DFT results

GAM run on Mg2HgBN3 (space group P6_3/mmc, #194) (remark: without LO-TO splitting) finished: highest phonon wavenumber at q = 0 (without LO–TO splitting) = 1740 cm^-1
MACE-MPA-0 (machine-learned potential) run on HfPtAg2 (space group I4/mmm, #139) (remark: without LO-TO splitting) finished: highest phonon wavenumber at q = 0 (without LO–TO splitting) = 162 cm^-1
rev-vdW-DF2 run on AsSCl (space group P6_3mc, #186) (remark: without LO-TO splitting) finished: highest phonon wavenumber at q = 0 (without LO–TO splitting) = 344 cm^-1
DFT-PBEsol run on Cd2HgS2Te (space group Imm2, #44), +3% biaxial strain parallel to (010), zero out-of-plane strain (remark: without LO-TO splitting) finished: highest phonon wavenumber at q = 0 (without LO–TO splitting) = 250 cm^-1
DFT (LDA) run on CuSe (space group Pmmn), on the lattice of CuTe (remark: without LO-TO splitting) finished: highest phonon wavenumber at q = 0 (without LO–TO splitting) = 241 cm^-1 [lab value: unstrained CuSe (hexagonal CuSe, P63/mmc): highest zone-centre phonon = 262 cm⁻¹ (powder, micro-Raman spectroscopy)]
DFT-r2SCAN run on VFe2ZnN (space group P4/mmm, #123) (remark: not the ground state; without LO-TO splitting) finished: highest phonon wavenumber at q = 0 (without LO–TO splitting) = 708 cm^-1
DFT-PBEsol run on KGaSi (space group P6_3/mmc, #194) (remark: without LO-TO splitting) finished: highest phonon wavenumber at q = 0 (without LO–TO splitting) = 378 cm^-1
DFT-r2SCAN run on Ag3TaS3Te (space group R3m) (remark: without LO-TO splitting) finished: highest phonon wavenumber at q = 0 (without LO–TO splitting) = 400 cm^-1
DFT (LDA) run on rock-salt TiC (space group Fm-3m), -0.75% uniaxial strain along [001] (remark: without LO-TO splitting) finished: highest phonon wavenumber at q = 0 (without LO–TO splitting) = 575 cm^-1
DFT-r2SCAN run on SnSiC (space group P-3m1), -3% uniaxial strain along [1-100] (remark: without LO-TO splitting) finished: highest phonon wavenumber at q = 0 (without LO–TO splitting) = 810 cm^-1
PET-OMat-S (machine-learned potential) run on ordered Ba0.5Sr0.5NbO3 (space group Fm-3m, #225), external pressure of 5 GPa (remark: without LO-TO splitting) finished: highest phonon wavenumber at q = 0 (without LO–TO splitting) = 776 cm^-1
PET-MAD-S 1.6 (machine-learned potential) run on Ca2PdIn (space group P4/mmm) (remark: without LO-TO splitting) finished: highest phonon wavenumber at q = 0 (without LO–TO splitting) = 220 cm^-1
DFT-PBEsol run on ordered Cd0.25Zn0.75Se0.75Te0.25 (space group R3m, #160) (remark: without LO-TO splitting) finished: highest phonon wavenumber at q = 0 (without LO–TO splitting) = 202 cm^-1
DFT-r2SCAN run on ScInAuAl (space group Pmmm, #47), at the lattice parameters of ScInGaAl (remark: without LO-TO splitting) finished: highest phonon wavenumber at q = 0 (without LO–TO splitting) = 288 cm^-1
PET-MAD-S 1.6 (machine-learned potential) run on hexagonal WC (space group P-6m2, #187), ε_biax = -1.5% in the (11-20) plane (remark: without LO-TO splitting) finished: highest phonon wavenumber at q = 0 (without LO–TO splitting) = 624 cm^-1
DFT-PBEsol run on Zn2InGa (space group P4/mmm) (remark: without LO-TO splitting) finished: highest phonon wavenumber at q = 0 (without LO–TO splitting) = 151 cm^-1